Relaxed structures from a DFT study of interstitial Mn in SrBi2Ta2O9 (Cmc21)

They can include metastable forms and reference structures, such as a clean host or a free molecule. Learned potentials proposed many of the starting structures, and made any amorphous part.

A periodic cell (Bi16MnO72Sr8Ta16, charge +2, net moment 3 μB), relaxed in HSE06 with forces of up to 0.15 eV/Å left:
113
Lattice="0 0 -11.1166 0 11.1055 -5.5583 12.5713 -2.7764 0" pbc="T T T"
O 10.397 8.384 -15.503
O 1.697 8.382 -15.422
O 6.29 8.455 -15.109
O 3.926 7.348 -14.153
O 0.017 6.742 -14.117
Ta 10.488 4.196 -14.014
O 8.641 4.516 -13.954
Ta 2.084 6.972 -14.001
Sr 0 9.725 -14.03
Bi 5.064 9.56 -13.475
Bi 7.452 6.694 -13.442
O 10.556 2.719 -12.722
O 2.074 5.524 -12.717
O 10.424 8.273 -12.73
O 1.729 2.745 -12.637
O 10.924 5.526 -12.646
O 1.705 8.311 -12.627
O 6.061 5.456 -12.385
O 6.11 2.777 -12.302
O 6.261 8.22 -12.312
O 8.679 1.081 -11.357
O 3.924 3.872 -11.336
O 0.037 4.385 -11.305
O 8.688 6.435 -11.339
O 12.54 7.23 -11.3
O 3.939 9.456 -11.311
Sr 0.026 1.369 -11.217
Ta 10.543 1.351 -11.237
Ta 2.084 4.173 -11.217
Sr 0.029 6.92 -11.238
Ta 10.584 6.987 -11.236
Ta 2.1 9.728 -11.225
Bi 8.614 4.296 -10.951
Mn 6.02 4.239 -10.933
Bi 7.567 -1.21 -10.658
Bi 4.923 7.229 -10.701
Bi 4.938 1.377 -10.648
O 2.069 0.063 -9.953
O 10.901 0.008 -9.88
O 10.586 2.777 -9.913
O 2.097 5.632 -9.929
O 10.933 5.597 -9.883
O 1.681 8.379 -9.869
O 10.42 8.409 -9.947
O 1.717 2.817 -9.849
O 6.065 2.906 -9.637
O 5.999 5.587 -9.647
O 6.264 8.444 -9.554
O 6.285 0.102 -9.536
O 8.734 4.513 -8.787
O 8.645 -0.943 -8.576
O 12.539 -1.638 -8.533
O 3.92 1.639 -8.528
O 0.008 6.705 -8.504
O 3.914 7.407 -8.526
Ta 10.489 -1.362 -8.449
Ta 2.063 1.395 -8.441
Sr 0.012 4.17 -8.443
Ta 10.596 4.178 -8.404
Ta 2.099 6.971 -8.437
Sr 0.015 9.755 -8.42
Bi 7.453 6.702 -7.963
Bi 7.603 1.186 -7.863
Bi 4.944 3.912 -7.861
Bi 5.034 9.515 -7.903
O 2.029 -0.06 -7.162
O 2.126 5.506 -7.165
O 10.476 8.281 -7.185
O 10.882 -0.031 -7.088
O 1.695 2.744 -7.085
O 10.458 2.74 -7.148
O 10.883 5.518 -7.08
O 1.664 8.3 -7.073
O 6.344 -0.137 -6.76
O 6.277 2.634 -6.761
O 6.29 5.342 -6.817
O 6.283 8.184 -6.795
O 8.621 6.562 -5.916
O 8.658 1.017 -5.828
O 12.565 1.649 -5.763
O 3.921 9.356 -5.775
Sr 0.019 1.42 -5.658
Ta 10.506 1.383 -5.653
O 3.911 3.758 -5.728
Ta 2.082 4.171 -5.661
Ta 10.447 6.959 -5.677
O 12.536 7.18 -5.726
Ta 2.072 9.71 -5.674
Sr 0.008 6.954 -5.621
Bi 5.031 1.484 -5.163
Bi 7.479 4.327 -5.181
Bi 7.546 -1.211 -5.11
Bi 4.999 7.167 -5.112
O 2.058 0.071 -4.387
O 10.465 2.831 -4.37
O 2.103 5.617 -4.379
O 10.888 0.045 -4.305
O 1.666 2.835 -4.296
O 10.802 5.589 -4.317
O 6.318 0.128 -3.988
O 6.224 2.891 -4.028
O 6.268 5.648 -4.019
O 3.916 1.763 -3.051
O 12.565 -1.616 -2.974
O 8.654 -0.903 -2.951
Ta 10.484 -1.354 -2.882
Ta 2.058 1.413 -2.894
Sr 0.018 4.208 -2.873
Bi 4.88 3.911 -2.595
Bi 7.526 1.198 -2.3
O 2.074 -0.052 -1.613
O 10.922 -0.043 -1.517
O 6.282 -0.086 -1.162

A periodic cell (Bi16MnO72Sr8Ta16, charge +1, net moment 4 μB), relaxed in HSE06 with forces of up to 0.16 eV/Å left:
113
Lattice="0 0 -11.1166 0 11.1055 -5.5583 12.5713 -2.7764 0" pbc="T T T"
O 10.458 8.357 -15.507
O 1.745 8.34 -15.426
O 6.282 8.531 -15.154
O 8.685 4.531 -14.128
O 0.033 6.692 -14.073
O 3.978 7.319 -14.094
Ta 10.547 4.167 -14.014
Ta 2.174 6.933 -14.009
Sr 0.027 9.704 -13.972
Bi 5.073 9.501 -13.576
Bi 5.029 3.996 -13.479
Bi 7.617 6.717 -13.491
O 10.526 2.694 -12.744
O 1.687 2.769 -12.669
O 2.151 5.502 -12.703
O 1.748 8.3 -12.652
O 10.491 8.251 -12.733
O 10.9 5.489 -12.641
O 6.327 5.427 -12.368
O 6.326 8.227 -12.4
O 6.306 2.706 -12.33
O 3.95 3.732 -11.38
O 8.672 6.526 -11.398
O 8.683 1.133 -11.298
O 0.051 4.405 -11.297
Sr 0.027 6.924 -11.261
O 12.564 7.155 -11.327
Sr 0.024 1.375 -11.234
Ta 10.538 1.379 -11.226
Ta 2.115 4.138 -11.239
Ta 10.508 6.918 -11.23
O 3.942 9.36 -11.179
Ta 2.105 9.69 -11.243
Bi 5.03 1.556 -10.713
Bi 7.534 4.309 -10.73
Bi 5.162 7.164 -10.713
Bi 7.628 -1.144 -10.645
O 2.153 -0.001 -9.907
O 10.904 0.018 -9.87
O 1.717 2.78 -9.883
O 10.561 2.83 -9.948
O 2.18 5.572 -9.921
O 10.886 5.569 -9.857
O 1.662 8.336 -9.883
O 10.487 8.355 -9.936
O 6.531 8.404 -9.711
O 6.298 0.123 -9.551
O 6.27 2.882 -9.576
O 6.337 5.632 -9.558
O 0.031 1.116 -8.556
O 3.943 1.751 -8.61
O 0.055 6.65 -8.559
O 3.909 7.438 -8.563
Ta 10.522 -1.394 -8.451
O 8.688 -0.987 -8.512
Ta 10.522 4.154 -8.455
O 8.671 4.419 -8.519
Ta 2.018 6.909 -8.467
Sr 0.007 9.747 -8.474
Ta 2.105 1.392 -8.446
Sr 0.021 4.134 -8.448
Bi 4.069 9.592 -8.208
Mn 6.676 9.555 -8.098
Bi 7.571 1.266 -7.979
Bi 5.039 3.937 -7.914
Bi 7.702 6.569 -7.919
O 10.573 2.696 -7.185
O 2.128 5.494 -7.154
O 10.513 8.23 -7.162
O 2.121 -0.053 -7.143
O 10.945 -0.074 -7.082
O 1.716 2.73 -7.091
O 10.957 5.489 -7.101
O 1.644 8.277 -7.103
O 6.36 -0.145 -6.852
O 6.269 2.593 -6.79
O 6.348 5.359 -6.791
O 6.64 8.075 -6.678
O 3.871 9.369 -6.039
O 8.693 1.032 -5.908
O 3.95 3.766 -5.794
O 8.732 6.384 -5.783
Sr 0.02 1.356 -5.656
Ta 10.535 1.367 -5.687
Ta 2.129 4.141 -5.669
O 0.027 4.375 -5.733
Ta 10.525 6.901 -5.667
O 0.022 9.94 -5.704
Sr 0.03 6.89 -5.64
Ta 2.024 9.697 -5.645
Bi 7.668 -1.159 -5.416
Bi 5.236 7.131 -5.31
Bi 5.13 1.505 -5.116
Bi 7.606 4.316 -5.112
O 2.017 0.045 -4.372
O 10.499 2.82 -4.402
O 2.127 5.582 -4.369
O 10.829 0.02 -4.305
O 1.709 2.805 -4.306
O 10.948 5.57 -4.298
O 6.533 0.144 -4.105
O 6.371 5.701 -4.056
O 6.282 2.895 -3.956
O 12.544 -1.599 -2.983
O 3.93 1.668 -2.972
Ta 10.511 -1.395 -2.884
O 8.653 -1.094 -2.912
Ta 2.075 1.422 -2.902
Sr 0.011 4.177 -2.894
Bi 7.642 1.368 -2.306
O 1.971 0.011 -1.555
O 10.886 -0.052 -1.509
O 6.481 -0.051 -1.235

A periodic cell (Bi16MnO72Sr8Ta16, charge +7), relaxed in DD-RSH-CAM with forces of up to 0.25 eV/Å left:
113
Lattice="0 0 -11.1166 0 11.1055 -5.5583 12.5713 -2.7764 0" pbc="T T T"
O 10.573 8.365 -15.456
O 1.705 8.325 -15.443
O 6.174 8.561 -15.083
O 12.554 3.912 -14.175
O 3.94 7.29 -14.192
Ta 10.649 4.127 -14.048
O 8.616 4.373 -13.982
Sr 12.558 6.938 -14.028
Ta 2.11 6.956 -14.017
Bi 7.42 7.087 -13.735
Bi 4.958 9.634 -13.475
Bi 4.942 4.036 -13.358
O 1.688 2.732 -12.657
O 10.506 2.716 -12.703
O 10.902 5.447 -12.666
O 2.018 5.522 -12.716
O 1.677 8.28 -12.677
O 10.604 8.3 -12.714
O 6.441 5.442 -12.628
O 6.166 8.222 -12.403
O 6.337 2.712 -12.26
Bi 8.117 4.473 -11.84
O 8.71 6.546 -11.692
O 8.671 0.959 -11.359
O 3.914 3.865 -11.438
O 12.566 1.577 -11.281
Ta 10.525 6.957 -11.263
O 3.894 9.236 -11.335
Sr 0.015 1.364 -11.233
Ta 10.531 1.369 -11.211
Ta 2.074 4.16 -11.219
Sr 0.026 6.909 -11.24
O 12.546 7.085 -11.25
Ta 2.02 9.694 -11.217
Bi 5.127 1.491 -10.902
Bi 4.894 7.357 -10.755
Bi 7.592 -1.052 -10.613
O 6.799 5.729 -9.951
O 2.112 0.012 -9.899
O 10.882 -0.008 -9.874
O 1.768 2.78 -9.877
O 10.47 2.774 -9.912
O 10.657 5.521 -9.887
O 2.051 5.584 -9.905
O 1.67 8.312 -9.883
O 10.434 8.314 -9.936
O 6.329 0.295 -9.579
O 6.219 8.505 -9.631
O 6.056 3.275 -9.259
Mn 7.03 4.657 -8.868
O 8.643 -1.017 -8.55
O 3.913 7.42 -8.562
Ta 10.5 -1.36 -8.453
O 0.039 1.182 -8.539
O 12.494 3.979 -8.546
Sr 0.016 4.169 -8.483
Ta 10.623 4.155 -8.461
Ta 2.121 6.974 -8.45
Ta 1.956 1.372 -8.448
O 3.922 1.767 -8.371
O 8.47 4.174 -8.354
Sr 12.566 6.95 -8.44
Bi 7.959 7.671 -7.856
Bi 4.91 9.537 -7.864
Bi 7.646 1.147 -7.777
Bi 4.821 3.357 -7.569
O 6.007 5.061 -7.55
O 10.555 2.685 -7.151
O 1.967 5.527 -7.154
O 10.665 8.239 -7.193
O 2.017 -0.069 -7.127
O 10.913 -0.044 -7.099
O 1.684 2.752 -7.097
O 10.756 5.495 -7.094
O 1.661 8.292 -7.109
O 6.372 -0.253 -6.79
O 6.29 8.35 -6.807
O 6.281 2.434 -6.554
O 3.904 3.856 -5.874
O 8.639 7.021 -5.91
O 3.897 9.328 -5.851
O 8.652 0.97 -5.837
Sr 0 1.363 -5.661
Ta 10.481 1.368 -5.693
O 12.566 1.557 -5.652
Ta 1.944 4.173 -5.664
Sr 0.002 6.947 -5.698
Ta 10.505 6.963 -5.661
O 12.564 7.093 -5.691
Ta 2.033 9.695 -5.665
Bi 7.518 -1.256 -5.212
Bi 4.952 7.233 -5.115
Bi 5.053 1.406 -4.817
Bi 7.574 4.215 -4.831
O 2.096 -0.007 -4.352
O 10.435 2.778 -4.385
O 2.081 5.571 -4.371
O 10.754 -0.023 -4.309
O 1.785 2.778 -4.316
O 10.714 5.54 -4.339
O 6.376 5.798 -4.197
O 6.437 0.085 -3.951
O 6.285 2.873 -3.844
O 12.569 -1.603 -3.042
Ta 10.596 -1.366 -2.888
Ta 2.084 1.395 -2.867
O 3.958 1.667 -2.866
Sr 0.036 4.142 -2.869
O 8.619 -1.403 -2.686
Bi 7.594 1.167 -2.261
O 1.989 -0.049 -1.574
O 10.889 -0.045 -1.55
O 6.177 0.042 -1.145

A periodic cell (Bi16MnO72Sr8Ta16, charge +7, net moment 2 μB), relaxed in DD-RSH-CAM with forces of up to 0.31 eV/Å left:
113
Lattice="0 0 -11.1166 0 11.1055 -5.5583 12.5713 -2.7764 0" pbc="T T T"
O 10.572 8.367 -15.452
O 1.712 8.324 -15.443
O 6.168 8.559 -15.085
O 12.548 3.916 -14.175
O 3.937 7.282 -14.191
Ta 10.636 4.13 -14.042
O 8.614 4.38 -13.978
Sr 12.555 6.932 -14.031
Ta 2.103 6.957 -14.014
Bi 7.424 7.088 -13.749
Bi 4.954 9.624 -13.468
Bi 4.937 4.038 -13.358
O 1.694 2.732 -12.661
O 10.508 2.714 -12.701
O 2.017 5.52 -12.715
O 10.905 5.452 -12.665
O 1.674 8.281 -12.678
O 10.612 8.308 -12.713
O 6.433 5.451 -12.647
O 6.175 8.221 -12.401
O 6.319 2.702 -12.254
Bi 8.095 4.521 -11.793
O 8.713 6.572 -11.702
O 8.67 0.958 -11.356
O 3.912 3.866 -11.436
O 12.568 1.569 -11.286
Ta 10.536 6.96 -11.263
O 12.554 7.094 -11.255
O 3.896 9.212 -11.334
Sr 0.011 1.365 -11.241
Ta 10.532 1.371 -11.211
Ta 2.071 4.161 -11.22
Sr 0.014 6.907 -11.229
Ta 2.026 9.691 -11.219
Bi 5.101 1.456 -10.93
Bi 4.922 7.337 -10.745
Bi 7.582 -1.065 -10.63
O 6.875 5.707 -9.989
O 2.122 0.016 -9.9
O 10.884 -0.01 -9.874
O 1.767 2.778 -9.878
O 10.491 2.769 -9.912
O 10.664 5.526 -9.894
O 2.043 5.582 -9.904
O 1.661 8.314 -9.885
O 10.444 8.313 -9.934
O 6.321 0.286 -9.592
O 6.226 8.508 -9.626
O 6.068 3.226 -9.254
Mn 6.978 4.621 -8.825
O 3.902 7.422 -8.569
Ta 10.494 -1.358 -8.455
O 8.635 -1.015 -8.542
O 0.04 1.181 -8.535
Ta 1.941 1.369 -8.455
O 12.482 3.986 -8.539
Sr 0.007 4.184 -8.486
Ta 10.587 4.163 -8.456
Ta 2.108 6.976 -8.453
O 3.934 1.767 -8.396
O 8.509 4.225 -8.371
Sr 12.562 6.944 -8.443
Bi 7.946 7.654 -7.876
Bi 4.902 9.523 -7.869
Bi 7.655 1.124 -7.797
Bi 4.815 3.323 -7.528
O 5.953 5.082 -7.538
O 1.964 5.53 -7.153
O 10.69 8.249 -7.184
O 2.031 -0.067 -7.13
O 10.912 -0.037 -7.103
O 10.544 2.692 -7.146
O 1.709 2.757 -7.1
O 10.773 5.507 -7.09
O 1.661 8.296 -7.11
O 6.367 -0.251 -6.791
O 6.286 8.344 -6.811
O 6.299 2.441 -6.551
O 3.916 3.896 -5.861
O 8.646 7.033 -5.919
O 3.9 9.335 -5.852
O 8.646 0.961 -5.84
Sr 0.001 1.366 -5.663
Ta 10.471 1.368 -5.693
O 12.564 1.558 -5.657
Ta 1.929 4.183 -5.664
Sr 12.564 4.18 -5.703
Ta 10.506 6.964 -5.665
Ta 2.032 9.694 -5.666
O 0.002 9.873 -5.673
Bi 7.524 -1.251 -5.216
Bi 4.942 7.228 -5.113
Bi 5.059 1.398 -4.789
Bi 7.591 4.218 -4.815
O 2.107 -0.009 -4.355
O 10.431 2.775 -4.382
O 2.074 5.57 -4.368
O 10.754 -0.023 -4.312
O 1.793 2.779 -4.322
O 10.707 5.541 -4.339
O 6.38 5.804 -4.212
O 6.447 0.085 -3.943
O 6.292 2.871 -3.834
O 0.005 1.178 -3.051
Ta 10.596 -1.367 -2.888
Ta 2.08 1.392 -2.87
O 3.963 1.654 -2.86
Sr 0.03 4.144 -2.865
O 8.625 -1.426 -2.692
Bi 7.602 1.193 -2.246
O 1.988 -0.047 -1.575
O 10.887 -0.045 -1.553
O 6.187 0.031 -1.151

A periodic cell (Bi16MnO72Sr8Ta16, charge +4, net moment 3 μB), relaxed in DD-RSH-CAM with forces of up to 0.15 eV/Å left:
113
Lattice="0 0 -11.1166 0 11.1055 -5.5583 12.5713 -2.7764 0" pbc="T T T"
O 10.48 8.399 -15.484
O 1.677 8.386 -15.44
O 6.289 8.355 -15.045
O 8.643 4.493 -14.193
O 3.897 7.338 -14.162
O 12.566 4.01 -14.084
Ta 10.495 4.212 -14.016
Ta 2.059 6.991 -13.995
Sr 0.008 9.754 -14.023
Bi 7.374 6.645 -13.495
Bi 5.054 9.496 -13.431
O 10.538 2.785 -12.679
O 2.032 5.574 -12.69
O 10.793 5.573 -12.683
O 10.535 8.337 -12.719
O 1.851 2.809 -12.644
O 1.705 8.353 -12.64
O 6.038 5.316 -12.519
O 5.809 2.773 -12.401
O 6.223 8.132 -12.293
O 8.689 0.977 -11.398
O 0.061 4.411 -11.264
O 8.638 6.64 -11.291
Ta 10.56 7.082 -11.28
O 3.933 9.493 -11.336
Sr 0.064 1.42 -11.221
Ta 10.481 1.407 -11.233
Ta 2.031 4.23 -11.204
O 3.982 4.169 -11.17
Sr 12.562 4.215 -11.239
O 12.499 7.096 -11.21
Ta 2.109 9.724 -11.222
Mn 5.736 4.095 -11.149
Bi 5.033 7.147 -10.661
Bi 7.548 -1.299 -10.602
Bi 4.882 1.198 -10.558
Bi 8.542 4.645 -10.59
O 6.268 5.429 -9.963
O 10.619 5.479 -10.004
O 2.04 0.041 -9.934
O 10.912 0.07 -9.879
O 1.787 2.829 -9.872
O 10.408 2.834 -9.924
O 5.982 2.865 -9.859
O 2.016 5.646 -9.886
O 1.743 8.385 -9.861
O 10.499 8.416 -9.906
O 6.273 0.006 -9.52
O 6.268 8.425 -9.533
O 8.68 -0.973 -8.574
O 0.001 1.206 -8.579
O 3.92 1.517 -8.557
O 12.525 4.024 -8.602
Ta 10.535 -1.292 -8.481
O 8.69 4.582 -8.525
O 3.94 7.296 -8.468
Ta 2.053 1.399 -8.437
Sr 0.054 4.2 -8.44
Ta 2.12 6.995 -8.44
Sr 0.033 9.786 -8.445
Ta 10.622 4.166 -8.338
Bi 7.662 1.116 -7.813
Bi 5.018 3.933 -7.782
Bi 5.024 9.465 -7.823
Bi 7.585 6.755 -7.707
O 10.495 8.322 -7.166
O 1.919 -0.016 -7.111
O 10.911 -0.011 -7.098
O 10.55 2.744 -7.133
O 1.736 2.774 -7.104
O 1.98 5.568 -7.136
O 10.914 5.565 -7.098
O 1.656 8.338 -7.098
O 6.25 2.532 -6.829
O 6.325 5.349 -6.814
O 6.402 -0.226 -6.739
O 6.272 8.176 -6.692
O 8.697 1.047 -5.869
O 8.667 6.615 -5.863
O 3.917 3.895 -5.828
O 0.001 4.384 -5.754
O 12.547 7.214 -5.756
O 3.91 9.372 -5.781
Sr 0.054 1.418 -5.66
Ta 2.066 4.19 -5.669
Ta 2.063 9.717 -5.674
Ta 10.546 1.37 -5.63
Sr 0.035 6.936 -5.616
Ta 10.543 6.985 -5.649
Bi 5.106 1.335 -5.226
Bi 7.554 -1.324 -5.084
Bi 7.568 4.264 -5.098
Bi 4.973 7.11 -5.069
O 1.982 0.058 -4.364
O 10.532 2.815 -4.361
O 2.05 5.614 -4.352
O 10.897 0.034 -4.309
O 1.698 2.848 -4.311
O 10.858 5.603 -4.339
O 6.193 2.873 -4.132
O 6.276 5.608 -4.067
O 6.378 0.09 -4.032
O 3.914 1.72 -3.172
O 8.682 -0.86 -2.925
O 0.009 1.235 -2.923
Ta 2.076 1.415 -2.901
Sr 0.036 4.229 -2.878
Ta 10.541 -1.324 -2.844
Bi 4.8 3.828 -2.843
Bi 7.594 1.019 -2.309
O 2.074 -0.005 -1.592
O 10.943 0.022 -1.521
O 6.32 -0.179 -1.174

A periodic cell (Bi16MnO72Sr8Ta16, charge +3, net moment 4 μB), relaxed in DD-RSH-CAM with forces of up to 0.18 eV/Å left:
113
Lattice="0 0 -11.1166 0 11.1055 -5.5583 12.5713 -2.7764 0" pbc="T T T"
O 10.457 8.41 -15.506
O 1.68 8.378 -15.442
O 6.274 8.395 -15.068
O 8.645 4.513 -14.172
O 3.897 7.303 -14.166
O 12.561 4.002 -14.102
Ta 10.489 4.213 -14.034
Ta 2.062 6.982 -14
Sr 0.016 9.745 -14.037
Bi 7.426 6.663 -13.456
Bi 5.072 9.51 -13.412
O 1.74 2.793 -12.653
O 10.491 2.793 -12.696
O 1.991 5.566 -12.694
O 10.821 5.555 -12.681
O 10.517 8.32 -12.746
O 1.708 8.348 -12.647
O 6.117 5.34 -12.482
O 6.012 2.719 -12.391
O 6.237 8.138 -12.298
O 8.676 1.021 -11.404
Ta 10.515 1.394 -11.256
O 12.548 1.651 -11.27
O 3.905 4.002 -11.313
O 8.676 6.588 -11.335
Sr 0.021 6.967 -11.25
Ta 10.564 7.091 -11.301
O 3.926 9.514 -11.335
Sr 0.043 1.41 -11.235
Ta 2.077 4.199 -11.22
O 12.504 7.123 -11.226
Ta 2.11 9.729 -11.226
Mn 5.942 4.12 -11.064
Bi 8.77 4.535 -10.657
Bi 7.541 -1.281 -10.611
Bi 5.037 7.131 -10.642
Bi 4.905 1.266 -10.528
O 10.377 2.877 -9.96
O 10.667 5.47 -10.018
O 2.04 0.036 -9.934
O 10.879 0.083 -9.866
O 1.73 2.819 -9.874
O 2.03 5.624 -9.896
O 1.727 8.377 -9.87
O 10.481 8.41 -9.927
O 6.191 5.499 -9.82
O 6.056 2.838 -9.718
O 6.27 0.021 -9.503
O 6.259 8.444 -9.524
O 12.551 -1.585 -8.588
O 8.665 -0.987 -8.583
O 3.897 1.564 -8.551
O 12.528 3.982 -8.61
O 8.727 4.566 -8.571
Ta 10.515 -1.29 -8.485
O 3.929 7.303 -8.482
Sr 0.031 9.788 -8.454
Ta 2.033 1.398 -8.448
Sr 0.062 4.185 -8.445
Ta 2.118 6.985 -8.449
Ta 10.637 4.157 -8.308
Bi 7.616 1.145 -7.819
Bi 5.043 3.932 -7.85
Bi 7.559 6.738 -7.776
Bi 5.044 9.491 -7.832
O 10.511 8.305 -7.178
O 1.917 -0.017 -7.122
O 10.899 -0.028 -7.091
O 10.541 2.72 -7.144
O 1.709 2.765 -7.108
O 1.987 5.559 -7.141
O 10.938 5.551 -7.092
O 1.642 8.326 -7.104
O 6.255 2.561 -6.803
O 6.338 5.336 -6.826
O 6.37 -0.186 -6.737
O 6.282 8.175 -6.719
O 8.692 1.04 -5.856
O 8.673 6.604 -5.906
O 12.562 1.603 -5.755
O 3.903 3.861 -5.818
O 3.899 9.37 -5.789
Sr 0.054 1.421 -5.656
Ta 2.079 4.182 -5.674
Ta 10.526 6.989 -5.655
O 12.542 7.21 -5.744
Ta 2.064 9.713 -5.684
Ta 10.535 1.36 -5.626
Sr 0.047 6.927 -5.603
Bi 5.074 1.401 -5.194
Bi 7.533 4.287 -5.106
Bi 4.989 7.115 -5.065
Bi 7.549 -1.256 -5.029
O 1.998 0.057 -4.365
O 10.522 2.823 -4.377
O 2.046 5.606 -4.356
O 10.892 0.032 -4.303
O 1.689 2.838 -4.316
O 10.853 5.612 -4.34
O 6.188 2.895 -4.099
O 6.285 5.641 -4.061
O 6.33 0.121 -3.999
O 3.899 1.752 -3.1
O 8.67 -0.93 -2.963
O 0.002 1.208 -2.956
Ta 10.502 -1.341 -2.863
Ta 2.053 1.42 -2.898
Sr 0.03 4.223 -2.88
Bi 4.855 3.843 -2.697
Bi 7.517 1.173 -2.218
O 2.049 -0.014 -1.594
O 10.915 0.004 -1.527
O 6.304 -0.156 -1.154

A periodic cell (Bi16MnO72Sr8Ta16, charge +2, net moment 3 μB), relaxed in DD-RSH-CAM with forces of up to 0.14 eV/Å left:
113
Lattice="0 0 -11.1166 0 11.1055 -5.5583 12.5713 -2.7764 0" pbc="T T T"
O 1.687 8.375 -15.45
O 10.457 8.364 -15.49
O 6.267 8.43 -15.08
O 3.897 7.32 -14.176
O 8.661 4.491 -14.068
O 0.014 6.771 -14.134
Ta 10.506 4.204 -14.027
Ta 2.053 6.978 -14.006
Sr 0.003 9.738 -14.044
Bi 7.398 6.712 -13.397
Bi 5.043 9.555 -13.387
O 1.728 2.774 -12.663
O 10.587 2.751 -12.721
O 2.009 5.554 -12.71
O 10.913 5.553 -12.681
O 1.706 8.335 -12.651
O 10.49 8.312 -12.713
O 6.077 5.436 -12.376
O 6.071 2.779 -12.326
O 6.23 8.197 -12.297
O 8.699 1.095 -11.4
O 3.897 3.938 -11.37
O 3.917 9.511 -11.353
O 0.02 4.377 -11.303
O 8.721 6.46 -11.321
O 12.548 7.215 -11.303
Sr 0.026 1.383 -11.241
Ta 10.559 1.365 -11.247
Ta 2.07 4.179 -11.226
Sr 0.032 6.928 -11.249
Ta 10.601 7.005 -11.243
Ta 2.085 9.734 -11.231
Mn 5.987 4.187 -10.961
Bi 8.672 4.341 -10.929
Bi 7.539 -1.265 -10.588
Bi 4.932 7.166 -10.614
Bi 4.898 1.304 -10.522
O 2.031 0.041 -9.952
O 10.888 0.007 -9.902
O 1.729 2.811 -9.876
O 10.584 2.779 -9.919
O 2.061 5.622 -9.919
O 10.953 5.598 -9.906
O 1.696 8.379 -9.89
O 10.477 8.402 -9.931
O 6.008 2.869 -9.642
O 5.948 5.534 -9.647
O 6.28 0.063 -9.506
O 6.246 8.439 -9.534
O 8.778 4.527 -8.8
O 12.551 -1.606 -8.562
O 8.657 -1 -8.594
O 3.895 1.55 -8.567
Ta 10.5 -1.348 -8.462
Sr 0.021 4.179 -8.457
O 0.014 6.722 -8.544
O 3.9 7.378 -8.525
Ta 2.025 1.393 -8.447
Ta 10.626 4.19 -8.405
Ta 2.082 6.973 -8.445
Sr 0.019 9.775 -8.447
Bi 7.594 1.186 -7.806
Bi 5.013 3.947 -7.847
Bi 7.49 6.713 -7.849
Bi 5.03 9.498 -7.83
O 2.069 5.539 -7.15
O 10.526 8.318 -7.169
O 1.972 -0.027 -7.15
O 10.882 -0.012 -7.119
O 1.714 2.762 -7.113
O 10.514 2.77 -7.145
O 10.907 5.542 -7.104
O 1.652 8.319 -7.104
O 6.251 2.576 -6.776
O 6.35 5.296 -6.813
O 6.265 8.151 -6.764
O 6.355 -0.159 -6.738
O 8.683 1.052 -5.856
O 8.657 6.611 -5.942
O 12.564 1.616 -5.782
O 3.899 9.359 -5.796
Sr 0.025 1.429 -5.673
Ta 10.527 1.39 -5.664
O 3.898 3.81 -5.746
Ta 2.083 4.176 -5.668
Ta 10.492 6.968 -5.686
O 12.546 7.182 -5.749
Ta 2.052 9.711 -5.685
Sr 0.014 6.937 -5.638
Bi 5.056 1.466 -5.157
Bi 7.507 4.312 -5.064
Bi 7.523 -1.238 -5.037
Bi 4.978 7.14 -5.035
O 2.037 0.064 -4.375
O 10.524 2.821 -4.373
O 2.055 5.604 -4.369
O 10.885 0.039 -4.329
O 1.669 2.829 -4.321
O 10.826 5.587 -4.348
O 6.324 0.138 -3.997
O 6.185 2.916 -4.05
O 6.299 5.682 -4.017
O 3.899 1.787 -3.056
O 8.669 -0.925 -2.967
O 0.006 1.196 -2.979
Ta 10.499 -1.34 -2.89
Ta 2.04 1.416 -2.904
Sr 0.016 4.219 -2.895
Bi 4.832 3.846 -2.586
Bi 7.523 1.176 -2.215
O 2.051 -0.023 -1.605
O 10.926 -0.016 -1.547
O 6.311 -0.142 -1.153
